DFT results

Within HSE06 hybrid DFT, Al1 Ga1 Mg1 S3 Te1 in P1 is found to have a calculated VBM–CBM gap of 3.18 eV. Within HSE06 hybrid DFT, CuAu-ordered CuGaS₂ is found to have a calculated VBM–CBM gap of 1.74 eV. When CuGaS2 (chalcopyrite, I-42d) is measured, the band gap is 2.43 eV (300 K). Within r2SCAN meta-GGA, Au1 Hf4 Ir1 in P4/mmm (+3% [001] uniaxial strain) is found to have a lowest optical phonon frequency at Γ (imaginary shown as negative) of 62.54 cm^-1. Within DFT-LDA, Ga5P4As in Imm2 is found to have a mean atomic volume of 20.2 Å^3/atom. Within PET-MAD-S 1.6 (machine-learned potential), Ca1 Mg1 Se2 in R3m is found to have a mean atomic volume of 23.4 Å^3/atom. Within HSE06 hybrid DFT, Ge1 Ni1 in P4/nmm ((110) biaxial strain, ε = -4.5%) is found to have a mean atomic volume of 12.0 Å^3/atom. When unstrained Ge1 Ni1 (Pnma) is measured, the volume is 13.40 Å³/atom (diffraction). Within RPA@r²SCAN, As1 La1 O3 in R3m is found to have an E_f of -2.51 eV/atom. C1 Cr1 Ta1 in P3m1 was studied in r2SCAN meta-GGA (remark: doubtful: the cells may be in different spin or electronic states, so their differences needn't come from the stated change; without LO-TO splitting), where its highest-frequency Γ mode without LO–TO splitting equals 658 cm^-1.